First-principles data

Q: What does r2SCAN with spin–orbit coupling give for Fe4NbV (F-43m)?
A: The spin contribution to the magnetization is 0.81 T.

Task: estimate the r2SCAN with spin–orbit coupling result for Fe2GaRu (F-43m).
Answer: spin contribution to the magnetization 1.37 T

Q: What does r2SCAN with spin–orbit coupling give for Fe2IrSi (F-43m)?
A: The spin contribution to the magnetization is 1.25 T.

Q: What does r2SCAN with spin–orbit coupling give for Fe2CuAl (I4/mmm)?
A: The spin contribution to the magnetization is 1.21 T.
In experiments on Fe2CuAl (F-43m), the saturation moment per atom is 0.825 μB (polycrystal, 5 K, SQUID magnetometry at 5 T).

Task: estimate the r2SCAN with spin–orbit coupling result for CoFeNi4S8 (F-43m).
Answer: spin contribution to the magnetization 0.13 T

Task: estimate the r2SCAN with spin–orbit coupling result for FeNi3Zn (C2/m).
Answer: spin contribution to the magnetization 0.96 T

Q: What does r2SCAN with spin–orbit coupling give for HfVFe4 (F-43m)?
A: The spin contribution to the magnetization is 0.90 T.

Task: estimate the r2SCAN with spin–orbit coupling result for MnPtGeO6 (P-31c).
Answer: spin contribution to the magnetization 0.40 T